First-principles data

According to r2SCAN meta-GGA, Nb3As2 (space group P4/m, No. 83) has a volume of 17.2 Å³/atom. At the r2SCAN meta-GGA level, FeNi5Al6 (space group Cmmm, No. 65) shows a mean spins with what they induce (Fe) of 1.71 μB. At the r2SCAN meta-GGA level, BaMg9In3 (space group C2/m) shows an electrons outside the atoms per formula unit of 0.78. At the HSE06 hybrid DFT level, Ba2BiSbTe5 (space group Cmc2_1, No. 36) shows a theoretical band gap with spin-orbit coupling of 0.00 eV. At the HSE06 hybrid DFT level, KCaAsS4 (space group P2_1/m, No. 11) shows a theoretical least direct gap of 3.14 eV and a theoretical band gap with spin-orbit coupling of 3.00 eV. At the r2SCAN+U level, KLi3Mn4F12 (space group Im-3) shows an energy above hull of 39 meV/atom and a density of 3.50 g/cm³. According to r2SCAN+rVV10, MgAlC (space group R-3m) has a states at the Fermi level of 0.072 per eV per atom. According to r2SCAN+U, RbNiCl3 (space group P63/mmc) has a field gradient Vzz (Rb) of 1.98 ×10²¹ V/m², a field gradient's asymmetry (Rb) of 0.00, a quadrupole coupling size (Rb) of 6.40 MHz, a highest NQR line (Rb) of 3.20 MHz, a field gradient Vzz (Ni) of 0.21 ×10²¹ V/m² and a field gradient's asymmetry (Ni) of 0.02. At the r2SCAN+rVV10 level, RbTl2HCl4 (space group Fmm2, No. 42) shows an electron density of states mass of 0.75 m_e, an effective density of conduction states at 300 K of 1.6e+19 per cm³, a distance to the next conduction band of 0.36 eV, a hole mass of 0.52 m_e, a hole density of states mass of 0.91 m_e and an effective density of valence states at 300 K of 2.2e+19 per cm³. According to r2SCAN meta-GGA, PdPt3Si4 (space group Pm, No. 6) has an elastic constant (C11) of 282 GPa, an elastic constant (C12) of 132 GPa, an elastic constant (C13) of 122 GPa, an elastic constant (C22) of 240 GPa, an elastic constant (C23) of 153 GPa and an elastic constant (C33) of 291 GPa. At the r2SCAN meta-GGA level, BiP3O9 (space group C222_1, No. 20) shows an energy above hull of 6 meV/atom, a cohesive energy of 5.08 eV/atom, a density of 4.26 g/cm³ and a formation energy with spin-orbit coupling of -2.112 eV/atom. According to r2SCAN meta-GGA, La2Cu2SnSi (space group P-6m2, No. 187) (remark: metallic, and in good metals electrons carry most of the heat) has a bulk over shear modulus of 2.02, a longitudinal sound speed of 4.44 km/s, a transverse sound speed of 2.42 km/s, a mean sound speed of 2.70 km/s, a Debye temperature of 281 K and a minimum lattice thermal conductivity of 0.63 W/(m K). According to r2SCAN meta-GGA, Er10Mn13C18 (space group I-43m, No. 217) has an energy of formation of -0.39 eV/atom. At the r2SCAN with spin–orbit coupling level, Lu2O2S (space group P-3m1, No. 164) shows a valence spin splitting of 0.00 meV, a valence spin splitting coefficient α of 0.00 eV Å, a conduction spin splitting of 0.00 meV and a conduction spin splitting coefficient α of 0.00 eV Å. According to r2SCAN meta-GGA, EuMgGe (space group Pnma, No. 62) has a volume of 24.3 Å³/atom. According to r2SCAN meta-GGA, TlAcTeO6 (space group P-31c, No. 163) has an electron mass (in the ab plane) of 0.40 m_e and an electron mass (along c) of 0.51 m_e. At the r2SCAN+rVV10 level, Tl2CeUS4 (space group P2/m) shows a sizes of spin moments (with spin-orbit coupling, Ce) of 0.99 μB and a sizes of spin moments (with spin-orbit coupling, U) of 2.31 μB. According to r2SCAN shifted to the HSE06 gap, Li3AgS2 (space group Ibam, No. 72) has a refractive index at long wavelengths of 2.17, an electronic permittivity of 4.69, a refractive index at 589 nm of 2.26, a birefringence at long wavelengths of 0.013, a birefringence at 589 nm of 0.020 and a Abbe number of 16. At the r2SCAN meta-GGA level, Cu4CrS4 (space group I-42m, No. 121) shows a site moments (Cr) of 2.19 μB and a site moments (S) of -0.04 μB. At the r2SCAN+rVV10 level, K2PdBi2 (space group Cmcm, No. 63) shows a nearest neighbours (Pd–Bi) of 2.74 Å, a nearest neighbours (K–Pd) of 3.21 Å and a nearest neighbours (K–Bi) of 3.54 Å. At the r2SCAN+rVV10 level, Ba2CuZn (space group P6_3/mmc, No. 194) shows a bulk modulus of 16 GPa. At the HSE06 hybrid DFT level, SrLaCuSe2S (space group Cmcm, No. 63) shows a theoretical least direct gap of 2.36 eV and a theoretical band gap with spin-orbit coupling of 1.95 eV. At the HSE06 hybrid DFT level, AgAlSe2 (space group P-4m2) shows a theoretical band gap of 1.85 eV. In experiments on AgAlSe2 (I-42d), the band gap is 2.55 eV. At the HSE06 hybrid DFT level, NiPtF6 (space group R-3, No. 148) shows a theoretical band gap of 4.38 eV. At the r2SCAN meta-GGA level, AgAu15In4 (space group P4/mmm, No. 123) shows a resistivity times mean free path along worst axis of 11.8 ×10⁻¹⁶ Ω m². At the r2SCAN meta-GGA level, SrMgAgGe2 (space group I-4m2) shows a theoretical band gap of 0.00 eV. According to r2SCAN meta-GGA, Ca3Au2Al7 (space group R-3m, No. 166) has a states at the Fermi level per eV per atom of its element (Ca 3d) of 0.41, a states at the Fermi level per eV per atom of its element (Au 5d) of 0.073 and a states at the Fermi level per eV per atom of its element (Al 3p) of 0.33. At the r2SCAN+U shifted to the HSE06 gap level, In2UCl6 (space group P2_1/c, No. 14) shows an onset of direct absorption at 1 per μm of 3.32 eV, a theoretical onset above band gap of 0.35 eV, an onset of direct absorption at 10 per μm of 4.99 eV, a direct absorption at 589 nm of 0.00 per μm and an efficiency of an ideal solar cell 0.5 μm thick by direct absorption of 2.5 %. According to r2SCAN+rVV10, K2BaSn2S4 (space group C2/m, No. 12) has a nearest neighbours (Sn–S) of 2.51 Å, a nearest neighbours (Ba–S) of 3.06 Å and a nearest neighbours (K–S) of 3.23 Å. According to r2SCAN meta-GGA, Co7P4 (space group P-6m2, No. 187) has a resistivity times mean free path along worst axis of 36.5 ×10⁻¹⁶ Ω m². At the HSE06 hybrid DFT level, Li4Pb3O8 (space group R-3m, No. 166) shows a theoretical least direct gap of 2.37 eV, a theoretical band gap with spin-orbit coupling of 2.38 eV and a theoretical least direct gap with spin-orbit coupling of 2.38 eV. According to r2SCAN meta-GGA, In5Ge (space group Cmmm, No. 65) has a volume of 25.5 Å³/atom.